Calculations on monoclinic TaWMoP3 (Cm) with MS-PBEl yield a density of states within about 0.2 eV of the Fermi energy of 0.482 states/eV per atom.
With DFT (PBEsol), we obtain for orthorhombic BeHg3Se2Te2 (Pmm2) a calculated band gap E_g of 0.0 eV.
Calculations on orthorhombic TaW3Mo4 (Pmmm) (+1.5% biaxial strain in the (100) plane) with hybrid DFT (HSE06) yield a lowest zone-centre optic mode frequency (negative when imaginary) of 101.4 1/cm.
With DFT (PBEsol), we obtain for tetragonal CsK4CuO2S (P4/mmm) a Voigt–Reuss–Hill shear modulus of 11.46 GPa, a Young's modulus E in the Hill approximation of 30.08 GPa, an elastic stiffness c11 of 47.19 GPa, an elastic stiffness c12 of 10.74 GPa and an elastic stiffness c13 of 15.43 GPa.
As measured, Rb2SnCl6 (Fm-3m) has a volume of 28.94 Å³/atom (diffraction). Calculations on vacancy-ordered double perovskite Rb2SnCl6 (Fm-3m) with TM yield a volume per atom of 28 Å³/atom.
With PBEsol+D3, we obtain for tetragonal Cs2SnCl5Br (I4mm) an electron effective mass of 0.48 m0.
Calculations on monoclinic MgGeP2O8 (C2/m) with DFT (PBEsol) (remark: without LO-TO splitting) yield a highest optical phonon frequency at Γ of 1221 1/cm.
Calculations on tetragonal CsAgSi2 (P42/mmc) with DFT (r2SCAN) yield a density ρ of 2.521 g/cm³, a ⟨d_NN⟩ of 2.656 Å, a lattice parameter a of 6.779 Å, a lattice parameter c of 8.514 Å and an average distance between each Si atom and its closest neighbour of 2.068 Å.
With DFT (r2SCAN), we obtain for La6Ga2NO (Fm-3m) a volume per atom of 26 Å³/atom.
With DFT (r2SCAN), we obtain for rhombohedral Lu2YAlO6 (R-3) a volume per atom of 12 Å³/atom.
With HSE03, we obtain for rhombohedral TiWC2 (R3m) a volume per atom of 10 Å³/atom.
Calculations on monoclinic ZrTiO4 (C2) (+3% biaxial strain in the (001) plane, other dimensions held) with DFT (r2SCAN) yield an E_strained − E_unstrained of 23.22 meV atom⁻¹ and a mean in-plane stress σ_∥ (positive = tensile) of 8.720 GPa.